Computed values

As measured, Nb3Se4 (P63/m) has a volume of 21.48 Å³/atom (diffraction). Within vdW-DF, Nb₃Se₄ in P6₃/m, No. 176 is found to have a volume of 23.3 A^3/atom.
Within MACE-MPA-0 (machine-learned potential), BNi₆Sn₂ in P6̄2m, No. 189 is found to have a volume of 12.6 A^3/atom.
Within PET-OMAD-S+D3(BJ) (machine-learned potential), ordered In₀.₅Ga₀.₅N in P3m1, No. 156 is found to have a volume of 13.2 A^3/atom.
Ni₂SSc₂Sn in R3m, No. 160 (-2% biaxial strain in the (0001) plane) was studied in DFT-PBEsol, where its volume equals 16.4 A^3/atom.
Within WC, NaAuSe in P4/nmm is found to have a volume of 21.1 A^3/atom.
BaSrTi2O6 in I4mm (-2% biaxial strain in the (100) plane) was studied in rigid-ion Morse (force field), where its volume equals 12.1 A^3/atom.
In experiments on NaPb (I41/acd), the volume is 31.04 Å³/atom (diffraction). Within RPBE, NaPb in R-3m is found to have a volume of 31.3 A^3/atom.
Sr2AlTaO6 in P4/mmm (at 2 GPa) was studied in DFT-r2SCAN, where its volume equals 12.0 A^3/atom.